[B3PW91] monoclinic MgSiP₂O₈ [C2/m, #12]: calculated minimum direct band gap = 7.400 eV
[SOGGA] tetragonal ZnCa₄Ba [P4/mmm, #123]: volume = 37.0 Å3/atom
[PBEsol] tetragonal CdP₂ [I4₁22, #98]: volume = 21.7 Å3/atom [experimental value: CdP2 (Pna21): volume = 23.07 Å³/atom (diffraction)]
[AM05] LiNiBr4 [I-4]: magnetic moment per atom = 0.00 μ_B/atom
[WC] cubic ZnScAl₂ [F4̄3m, #216], cell parameters taken from Mg₂ScZn (remark: doubtful): average DOS within approximately ±0.2 eV of the Fermi level = 0.761 states/eV per atom, mean Fermi velocity ⟨v_F⟩ = 5.751 10⁵ m/s
[HSEsol] LaYGa2Si2 [P-3m1]: calculated E_gap = 0.00 eV
[HISS] monoclinic ZnB₂O₄ [C2/c, #15]: volume = 8.0 Å3/atom
[PBEsol] orthorhombic PdRhLa₂ [Amm2, #38] (remark: doubtful: two programs disagree under PBEsol; without LO-TO splitting): maximum zone-center phonon frequency (no LO-TO splitting) = 134 cm-1
[vdW-DF] orthorhombic Nb₆TaTi [Amm2, #38], cell parameters taken from TiTaW₆: average DOS within approximately ±0.2 eV of the Fermi level = 1.421 states/eV per atom
[r²SCAN] Ba6NaCd2In3 [Immm] (remark: doubtful: it includes the strain energy of another functional's geometry): E_f = -0.40 eV per atom
[PET-MAD-S 1.6 (machine-learned potential)] rhombohedral HgCd₄SSe₄ [R3m, #160], under biaxial strain of -0.8% in the (0001) plane: volume = 28.1 Å3/atom
[SevenNet-l3i5 (machine-learned potential)] tetragonal Co₂SrAs₂ [I4/mmm, #139]: lowest ω_opt(Γ) (< 0 if imaginary) = 93.07 cm-1
[HSE06] half-Heusler SnPdZr, under biaxial strain of +1% in the (111) plane: volume = 21.5 Å3/atom [experimental value: unstrained SnPdZr (F-43m): volume = 21.05 Å³/atom (diffraction)]
[LDA] monoclinic Pb₂CaSrTeS₃ [Pm, #6]: calculated minimum direct band gap = 1.441 eV
[PBEsol] cubic GaCuPdHf [F4̄3m, #216]: intrinsic resistivity at 300 K = 51.2 μΩ cm
[PBEsol] cubic ZnPd₃ [Pm3̄m, #221], under biaxial strain of +1.5% in the (001) plane: volume = 14.3 Å3/atom
[PET-OMAD-S (machine-learned potential)] orthorhombic W₅Ti₃ [Pmm2, #25] (remark: without LO-TO splitting): maximum zone-center phonon frequency (no LO-TO splitting) = 343 cm-1
[HSEsol] monoclinic ordered TaTe₁.₂₅Se₀.₇₅ [Cm, #8]: average DOS within approximately ±0.4 eV of the Fermi level = 0.447 states/eV per atom
[PBE0] chalcopyrite CdGeP₂ [I4̄2d, #122], under biaxial strain of -0.5% in the (001) plane: lowest ω_opt(Γ) (< 0 if imaginary) = 67.26 cm-1
[MACE-MPA-0 (machine-learned potential)] CdV2Te4 [C2/m], on the lattice of MgV2Te4 (remark: without LO-TO splitting): maximum zone-center phonon frequency (no LO-TO splitting) = 210 cm-1
[r²SCAN] triclinic SnRaCl₃F₃ [P1, #1]: electron effective mass = 0.61 m_0
[r²SCAN] VIr3 [Pm-3m]: a-axis lattice constant = 3.816 Å, crystallographic density D_x = 18.75 g/cm³, mean nearest-neighbor separation = 2.698 Å, mean separation ⟨d⟩ between vanadium and its 12 closest neighbors = 2.698 Å [experimental value: a = 3.812 Å (L1_2)]
[PBEsol] VWCu2 [Cmmm]: volume = 12.9 Å3/atom
[r2SCAN+rVV10+SOC] rhombohedral Cd₂Ir₃Zr₂ [R3̄m, #166]: average DOS within approximately ±0.2 eV of the Fermi level = 0.460 states/eV per atom
[PBEsol] tetragonal PtPd₅V₂ [I4/mmm, #139] (remark: not the ground state): lowest ω_opt(Γ) (< 0 if imaginary) = 52.30 cm-1
[PBEsol] monoclinic ordered Ta₀.₅Nb₀.₅V₅ [C2/m, #12]: average DOS within approximately ±0.4 eV of the Fermi level = 1.557 states/eV per atom, modulus of rigidity (Hill average) = 40.01 GPa, aggregate Young's modulus Y (VRH) = 112.3 GPa, maximum phonon frequency at Γ (simulation cell) = 267.7 cm-1, enthalpy of mixing ΔH_mix from the P3̄m1 end members NbV₅ and TaV₅ = -0.711 meV/atom, isotropic Poisson ratio (VRH) = 0.403
[r²SCAN] Sc3GaSe4Te2 [C2]: E_f = -1.37 eV per atom
[r²SCAN] orthorhombic RuIrMn₂Y₂Ge₄ [C222, #21]: volume = 17.4 Å3/atom
[HSE06] Ag2InGaSe2Te2 [C2], +1% biaxial strain in the (001) plane: lowest ω_opt(Γ) (< 0 if imaginary) = 26.60 cm-1
[PBEsol] tetragonal ordered CuGa₀.₂₅Al₀.₇₅ [P4/mmm, #123]: E_f = -0.13 eV per atom
[PBEsol] Ti3Mo [Immm], on the lattice of V3Mo: intrinsic resistivity at 300 K = 32.9 μΩ cm
[r²SCAN] tetragonal ordered CaSe₀.₅Te₀.₅ [P4/mmm, #123]: volume = 29.4 Å3/atom